Computed values

Within PET-OMAD-S (machine-learned potential), CdHg$_2$S$_2$Se (R3m, rhombohedral) (-0.75% (0001) biaxial strain) is found to have an average volume per atom of 26.0 Å³ per atom. Within GGA-PBEsol, Ca$_3$TiN$_3$ (Cmcm, orthorhombic) is found to have an average volume per atom of 16.1 Å³ per atom. C$_8$H$_{10}$N$_2$ (P2$_1$/c, monoclinic) (under an applied pressure of 2 GPa) was studied in r²SCAN+D3(BJ), where its average volume per atom equals 7.7 Å³ per atom. When C8H10N2 (P21/c) at ambient pressure is measured, the volume is 9.35 Å³/atom (295 K, diffraction). Nb$_3$GeO$_6$ (P6$_3$22, hexagonal) (+1.6% (0001) biaxial strain) was studied in GGA-PBEsol, where its average volume per atom equals 13.3 Å³ per atom. MnPtRh2 (P4/mmm) (at 2.5 GPa) was studied in CHGNet 0.3.0 (machine-learned potential), where its average volume per atom equals 14.2 Å³ per atom. tetradymite-type Bi2Te2Se (R-3m) (-0.75% uniaxial strain along [1-100]) was studied in rVV10, where its average volume per atom equals 33.9 Å³ per atom. Cs$_3$TaSe$_4$ (I-42m, tetragonal) was studied in HSE, where its average volume per atom equals 51.3 Å³ per atom. K4RuO4 (C2/m) was studied in MACE-MPA-0 (machine-learned potential), where its average volume per atom equals 19.9 Å³ per atom.